{"formula": "Cd2ZnS2Se", "sg": "Imm2", "case": "-2.4% uniaxial strain along [010]", "xc": "HSE06@PBE", "calculated lowest direct band-gap energy E_dir [eV]": 2.061}
{"formula": "SnPb3O4", "sg": "I4mm", "case": "+1.2% biaxial strain in the (001) plane", "xc": "SCAN", "calculated band gap [eV]": 1.09}
{"formula": "CaSnO3", "sg": "Pm-3m", "case": "with the lattice vectors of PbSnO3", "xc": "DFT (PBEsol)", "calculated band gap [eV]": 1.17, "measured": "unstrained CaSnO3 (Pnma): optical gap = 4.44 eV (at an unstated temperature)"}
{"formula": "CoF2", "sg": "P42/mnm", "case": "on the lattice of MnF2", "xc": "PBE+U", "calculated lowest direct band-gap energy E_dir [eV]": 3.512}
{"formula": "SnGe2SiO8", "sg": "C2", "xc": "PBE+D3(BJ)", "remark": "doubtful: it includes the strain energy of another functional's geometry", "formation energy [eV atom⁻¹]": -1.84}
{"formula": "CSi2N4", "sg": "P21/m", "case": "ε_[010] = -1%, uniaxial", "xc": "HSE06@PBE", "calculated band gap [eV]": 3.82}
{"formula": "InGe2SbS5", "case": "isolated sheet, in-plane strain: +1.2%, biaxial", "xc": "DFT (LDA)", "remark": "doubtful", "electron affinity [eV]": 5.08}
{"formula": "Pb3S2Se", "sg": "I4/mmm", "case": "+1% biaxial strain in the (001) plane", "xc": "DFT (PBEsol)", "strain energy [meV/atom]": 2.397, "average of the two in-plane principal stresses (tension taken as positive) [GPa]": 1.457}
{"formula": "Cd5Se4Te", "sg": "I-4m2", "xc": "PBEsol0", "calculated lowest direct band-gap energy E_dir [eV]": 1.767, "measured": "CdSe0.8Te0.2 (alloy, P63mc): band gap = 1.56 eV (film, optical absorption)"}
{"formula": "LiNiO6Br", "sg": "P312", "case": "with the lattice vectors of LiNiO6I", "xc": "DFT (PBE)", "remark": "doubtful", "average of the 6 shortest interatomic distances from the Br site [angstrom]": 1.843}
{"formula": "IrPtNi6Si8", "sg": "Pm", "case": "under biaxial strain of +2.4% in the (001) plane", "xc": "GFN1-xTB (tight binding)", "remark": "doubtful: it relaxed to a cell whose proportions differ from the given one's by over 8%", "cell volume per atom [Å³/atom]": 14.7}
{"formula": "In2Ga3Al3N8", "sg": "Pm", "xc": "PET-OMAD-S (machine-learned potential)", "formation energy [eV atom⁻¹]": -0.73}
{"formula": "Cr3Fe3Ir2", "sg": "P-6m2", "xc": "DFT (LDA)", "a [angstrom]": 5.080, "unit-cell edge length c [angstrom]": 4.005, "density ρ [g/cm³]": 13.13, "mean nearest-neighbour distance [angstrom]": 2.433}
{"formula": "MgHfTiO5", "sg": "Amm2", "xc": "SevenNet-0 (machine-learned potential)", "bulk modulus B [GPa]": 149}
{"formula": "W4GeSi7", "sg": "Amm2", "case": "at p = 4 GPa", "xc": "DFT (r2SCAN)", "a [angstrom]": 9.072, "b lattice parameter [angstrom]": 4.534, "unit-cell edge length c [angstrom]": 7.812, "density ρ [g/cm³]": 10.38, "mean nearest-neighbour distance [angstrom]": 2.583, "minimum first-shell coordination distance d_min of Si [angstrom]": 2.571}
{"formula": "FeCo2Ni", "sg": "P3m1", "xc": "DFT (LDA)", "magnetic moment [Bohr magnetons per atom]": 1.55}
{"formula": "Ru5Co", "sg": "P-6m2", "xc": "TPSS", "magnetic moment [Bohr magnetons per atom]": 0.19}
{"formula": "trigonal Li2ZrF6", "case": "under biaxial strain of +0.5% in the (0001) plane", "xc": "DFT (PBEsol)", "a [angstrom]": 4.998, "unit-cell edge length c [angstrom]": 4.620, "density ρ [g/cm³]": 3.640, "mean nearest-neighbour distance [angstrom]": 2.020, "minimum first-shell coordination distance d_min of F [angstrom]": 2.019, "distance from F to its farthest first-shell neighbor [angstrom]": 2.024, "measured": "unstrained Li2ZrF6 (P-31m): a = 4.98, c = 4.66 Å"}
{"formula": "2H-Ge", "case": "ε_[11-20] = +1%, uniaxial", "xc": "DFT (LDA)", "strain energy [meV/atom]": 0.924, "stress along the uniaxial loading direction (positive for tension) [GPa]": 1.365}
{"formula": "anatase-type SnO2", "xc": "WC", "cell volume per atom [Å³/atom]": 13.7, "measured": "SnO2 (P42/mnm): volume = 11.91 Å³/atom (diffraction)"}
{"formula": "h-BN", "sg": "P63/mmc", "case": "-0.8% uniaxial strain along [11-20]", "xc": "DFT (PBE)", "remark": "doubtful: the cell may not be fully relaxed", "conduction-band effective mass [mₑ]": 0.53}
{"formula": "GeBiSb3Te7", "sg": "P3m1", "case": "under biaxial strain of -0.75% in the (0001) plane", "xc": "DFT (LDA)", "calculated band gap [eV]": 0.32}
{"formula": "half-Heusler LaPtBi", "sg": "F-43m", "xc": "DFT (PBEsol)", "VRH shear modulus G [GPa]": 36.45, "Young's modulus (Voigt–Reuss–Hill average) [GPa]": 96.13, "elastic stiffness c11 [GPa]": 153.0, "elastic stiffness c12 [GPa]": 56.11, "elastic stiffness c44 [GPa]": 30.09, "ν (Hill average)": 0.319}
{"formula": "IrRh2Sn", "sg": "I4/mmm", "xc": "DFT (PBE)", "cell volume per atom [Å³/atom]": 15.7}